At the r2SCAN level, a neutral Hf vacancy (site 1 of 2) in ordered Hf₀.₈Zr₀.₂N (space group R-3m, #166) (supercell size: 40 atoms) shows a mean density of states in a window of roughly ±0.4 eV centred on EF of 0.251 states/eV per atom.
At the HSE06 level, monoclinic chromium(III) chloride shows a maximum site-projected spin moment of 3.005 Bohr magnetons. In the lab, CrCl3 (R-3) shows an ordered moment of 2.86 μB (for Cr, at 5.5 K, by neutron diffraction, on a single crystal).
At the PET-MAD-S 1.6 (machine-learned potential) level, a Sc-on-Mg substitution in cubic Laves phase MgZn₂ (sublattice concentration 1/8) shows an energy of substitution of -0.8 eV.
According to r2SCAN, ordered Ta₀.₂₅Nb₀.₇₅P (space group C2, #5) has a length of lattice vector a of 4.715 Å, a unit-cell parameter b of 11.42 Å and a lattice parameter c of 4.717 Å.
At the rVV10 level, a neutral O vacancy (site 5 of 6) in alpha-Bi₂SeO₅ (space group Aem2, #39) (32-atom host supercell, chemical potentials taken from the elemental phases) shows an E_f of 2.5 eV.
At the LAK level, an In-on-Si substitution (site 1 of 3) in SnSi₅C₆ (space group R3, #146) (In doping level: 20%) shows a theoretical largest energy gap near the Fermi level of 2.784 eV and a theoretical ε(lowest unoccupied) − ε(highest occupied) of 0.000 eV.
At the LDA level, a 2D slab of ZrSnSe₄ (space group P2/m, #10) (layer count 2) shows a mean density of states in a window of roughly ±0.2 eV centred on EF of 0.247 states/eV per atom.
At the HSE06@PBE level, rutile-type silica shows a theoretical Eg^dir of 7.537 eV. Experimentally, SiO2 (P42/mnm) has an optical gap of 8.75 eV (single crystal, 290 K, optical absorption threshold).
At the HSE06@PBE level, the (100) surface plane of Mg₂SnSiN₄ (space group I-4, #82) (thickness t = 4.7 Å) shows an ionization energy of 5.2 eV.
According to LDA, InGa₂Al₂Sb₅ (space group R3m, #160) (remark: doubtful: it includes the strain energy of another functional's geometry) has an E_f of -0.1 eV atom⁻¹.
At the PET-OMAD-S (machine-learned potential) level, a Zn-on-Ge substitution in TiRuGe (space group P4/nmm, #129) (sublattice concentration 1/8) shows an energy of substitution of 1.5 eV.
At the PBEsol level, a neutral Si-on-Pd antisite (site 1 of 2) in Pt3PdSi2 (space group Amm2) (36-atom cell) shows a mean density of states in a window of roughly ±0.4 eV centred on EF of 0.212 states/eV per atom.
At the PBEsol level, a (110)-oriented slab of Li₂GaPTe (approximately 10 Å thick, indexed in the ordered unit cell, with Cu on the outermost Li sites) shows a theoretical band gap of 0.0 eV.
According to r2SCAN, a neutral Al-on-Ni antisite in TiNi2Al (space group Fm-3m) (32-atom cell, from the pure elements) has an E_f of 0.8 eV.
At the r2SCAN+D3(BJ) level, a neutral Sb vacancy (site 3 of 3) in BiSb3SeTe5 (space group Cm) (30-atom cell) shows an average outward breathing displacement of the defect's nearest neighbours of -0.015 Å and a maximum atomic displacement in the host lattice of 0.347 Å.
According to PBEsol, a Cl-on-N substitution in Hf₂CN (space group P4/mmm, #123) (sublattice concentration 1/8) has a mean density of states in a window of roughly ±0.4 eV centred on EF of 0.234 states/eV per atom.
According to r2SCAN, a neutral Sn vacancy in Ca3SnH2 (space group Cmcm) (24-atom cell) (remark: doubtful: the moment doesn't fit the electron count, so bands are partly filled on this k-mesh) has a total spin magnetic moment of the cell of 1.594 Bohr magnetons and a maximum site-projected spin moment of 0.101 Bohr magnetons.
At the PBE level, a (0001)-oriented slab of silver (Ag) (thickness t ≈ 14 Å) shows a mean density of states in a window of roughly ±0.2 eV centred on EF of 0.304 states/eV per atom.
At the rev-vdW-DF2 level, SnGeSe2 (space group P21/m) shows a length of lattice vector a of 4.449 Å, a unit-cell parameter b of 4.041 Å, a lattice parameter c of 11.40 Å, a volumetric mass density of 5.660 g/cc, a mean nearest-neighbor separation of 2.650 Å and a β angle of the conventional unit cell of 90.61 °.
According to rev-vdW-DF2, NbMoS2Se2 (space group P-6m2) (remark: doubtful) has a mean density of states in a window of roughly ±0.4 eV centred on EF of 0.420 states/eV per atom.
At the PBE0@PBE level, the (100) surface plane of GaAl₄P₃As₂ (space group Imm2, #44) (thickness t = 7.9 Å) shows an ionization energy of 6.3 eV.
At the LDA level, a neutral Ta-on-Nb antisite defect in B₂TaNbO₈ (space group I-4m2, #119) (48-atom host supercell, chemical potentials taken from the elemental phases) (remark: doubtful: it includes the strain energy of another functional's geometry) shows an E_f of -0.6 eV.
At the PBE level, GeSi₃C₃Sn (space group Pm, #6) shows a length of lattice vector a of 5.343 Å, a unit-cell parameter b of 3.229 Å, a lattice parameter c of 13.52 Å, a volumetric mass density of 4.437 g/cc, a mean nearest-neighbor separation of 1.992 Å and a β angle of the conventional unit cell of 90.11 °.
At the PBE+D3(BJ) level, a 2D slab of SnCuO₂ (space group P4mm, #99) (1-layer) shows a vacuum work function of 5.1 eV.